Calculated properties

Calculations on TiNbRu2 [Fm-3m] (at 5 GPa) with DFT-PBEsol (remark: doubtful) yield a near-Fermi-level density of states (DOS, window half-width ≈ 0.2 eV) of 0.803 states/eV per atom.
With DFT (LDA), we obtain for trigonal GaIn5N6 [#157] (+2% uniaxial strain along [1-100]) a strain-induced change in total energy of 2.968 meV/atom and an axial stress under uniaxial loading (tensile positive) of 3.416 GPa.
With DFT-PBE, we obtain for LuNbO4 [Cmmm] a calculated lowest direct bandgap of 2.352 eV.
Calculations on rhombohedral ScFeBi2O6 [#146] with DFT-PBE (remark: doubtful) yield a hole effective mass (harmonic mean over directions) of 3.048 mₑ.
Calculations on rock-salt SnS [#225] with DFT-PBE yield a calculated density of 5.007 g/cm³, an average nearest-neighbor distance ⟨dNN⟩ of 2.924 Å, an a-axis lattice constant of 5.848 Å and an average nearest-neighbor distance at the 6-coordinate Sn site of 2.924 Å. As measured, it has a = 5.8 Å (NaCl type, 298 K). As measured, SnS (orthorhombic, Pnma) has a density of 5.22 g/cm³ (298 K).
Calculations on orthorhombic Mo2W2Nb [#42] (+0.75% biaxial strain in the (001) plane) with rSCAN yield a near-Fermi-level density of states (DOS, window half-width ≈ 0.2 eV) of 0.450 states/eV per atom.
Calculations on breithauptite (NiSb) [#194] (-1% uniaxial strain along [0001]) with LAK yield an atomic volume of 18.0 Å^3/atom. When unstrained NiSb (P63/mmc) is measured, the volume is 17.28 Å³/atom (diffraction).
With DFT-r2SCAN, we obtain for tetragonal MoWO6 [#90] an electron effective mass m* of 0.24 mₑ.
Calculations on orthorhombic AlMo [#65] (+4.5% uniaxial strain along [100], other dimensions held) with PET-OMat-S (machine-learned potential) (remark: without LO-TO splitting) yield a highest Γ-point phonon frequency of 323 cm⁻¹.
With HSEsol, we obtain for orthorhombic NbScPb2O6 [#25] a calculated band-gap energy of 3.46 eV. Experiment gives NbScPb2O6 (alloy, Pm-3m) a band gap of 3.2 eV (optical absorption edge).
With DFT-PBE, we obtain for rhombohedral TaMo2VC4 [#160] (-4.5% biaxial strain in the (10-10) plane) an atomic volume of 9.8 Å^3/atom.
With DFT-PBEsol, we obtain for monoclinic CoIrSi [#6] a formation energy of -0.52 eV per atom.
Calculations on cubic GaP (+1.2% biaxial strain in the (001) plane) with RPBE+D3 yield an atomic volume of 21.3 Å^3/atom. Experimentally, unstrained GaP (F-43m) has a volume of 20.24 Å³/atom (diffraction).
With revPBE, we obtain for a 2D sheet of ZrNCl (-1.2% biaxial strain in its plane) a VBM depth below vacuum of 6.31 eV.
Calculations on tetragonal GeSi7 [#115] (-1% biaxial strain in the (001) plane) with PET-MAD-S 1.6 (machine-learned potential) yield an atomic volume of 20.2 Å^3/atom.
With rev-vdW-DF2, we obtain for orthorhombic Pb8SSe7 [#38] (+1% uniaxial strain along [100]) an axial stress under uniaxial loading (tensile positive) of 1.208 GPa.
With DFT-PBE, we obtain for hexagonal GaInZn4O7 [#194] (-1.2% biaxial strain in the (0001) plane) an a-axis lattice constant of 3.290 Å, a cell parameter along the c axis of 33.70 Å, a calculated density of 5.865 g/cm³, an average nearest-neighbor distance ⟨dNN⟩ of 1.998 Å, a minimum first-shell distance around Zn of 1.989 Å and a longest Zn–X distance (X = first-shell neighbor) of 2.009 Å. Experimentally, unstrained GaInZn4O7 ((1,4)-type, P63/mmc) has a = 3.284, c = 32.89 Å.
Calculations on In3Al4P3As4 [R3m] with DFT-PBEsol yield an a-axis lattice constant of 4.069 Å, a cell parameter along the c axis of 69.96 Å, a calculated density of 4.197 g/cm³, an average nearest-neighbor distance ⟨dNN⟩ of 2.456 Å, a minimum first-shell distance around P of 2.355 Å and a longest P–X distance (X = first-shell neighbor) of 2.554 Å.
With MACE-MPA-0 (machine-learned potential), we obtain for tetragonal Ni3Co3Fe2 [#99] (+1.5% biaxial strain in the (110) plane) an atomic volume of 11.5 Å^3/atom.
Calculations on monoclinic Al2Ga3P2Sb3 [#8] with PET-OMat-S (machine-learned potential) yield a θD^el of 310.0 K.
With PBE+D3(BJ), we obtain for orthorhombic ZnSn3O4 [#25] (+2% biaxial strain in the (001) plane) an atomic volume of 17.8 Å^3/atom.
Calculations on tetragonal NiPdCoFe3 [#99] with DFT-PBE yield an atomic volume of 12.4 Å^3/atom.
With PET-OMat-S (machine-learned potential), we obtain for monoclinic IrMo2HfO8 [#12] a lowest optical-branch frequency at the BZ center (negative for an imaginary mode) of 71.32 cm⁻¹.
Calculations on triclinic HfGeSi2O8 [#1] with DFT-PBE yield a formation energy of -2.49 eV per atom.